Computed values

Compound  Space group  Case  Theory  Remark  Theoretical smallest direct gap [eV]  expt.
In5P4As  I-4  at p = 4 GPa  DFT-PBE  -  0.594  -
TiSiO4  P2  -1.5% biaxial strain in the (100) plane  B3LYP  -  6.020  -
ZrS2  -  sheet, -1% biaxial strain in its plane  GFN1-xTB (tight binding)  -  1.113  -
ScN  P63mc  at the lattice parameters of GaN  revPBE  -  3.074  unstrained ScN (rock-salt, Fm-3m): smallest direct gap = 2.1 eV
SnZnO3  Pnma  -  DFT-PBEsol  -  1.014  SnZnO3 (R-3): optical gap = 3.7 eV (at an unstated temperature, by optical absorption)
GaIn3Cd2O8  R-3m  ε_biax = +1.6% in the (0001) plane  PBEsol+D3(BJ)  -  0.765  -
Ge9Si  R3m  -2.4% biaxial strain in the (0001) plane  DFT-PBEsol  doubtful: the gap is so narrow that the bands may be crossed or inverted  0.313  -
pyrochlore Y2Hf2O7  Fd-3m  at 4 GPa  DFT-PBE  -  3.199  -
Al2PSb  R3m  at 4 GPa  GW (G0W0@PBEsol)  -  1.283  -
GaRu2P  P21  -2% [001] uniaxial strain  DFT-PBEsol  doubtful: the gap is so narrow that the bands may be crossed or inverted  0.150  -
CaMg2Bi2  P-3m1  +0.5% uniaxial strain along [1-100]  r²SCAN0  -  2.057  -
cubic perovskite ZrBaO3  -  ε_biax = +2.4% in the (110) plane, all other strains zero  GW (G0W0@PBE)  -  4.584  unstrained ZrBaO3 (cubic perovskite, Pm-3m): smallest direct gap = 4.89 eV (UV-visible transmittance)
Be3B2O6  P42/mnm  -3% [100] uniaxial strain, lateral dimensions fixed  HSE06@PBE  -  10.02  -
HgMgSe2  R3m  ε_biax = -1% in the (10-10) plane  HSE06@PBE  -  1.120  -
BaSnZr2O6  Pmm2  -  HSE06@PBE  -  4.202  -
FeBiO3  R3c  alternating spin-up and spin-down (0001) planes  DFT-PBEsol  doubtful  0.993  -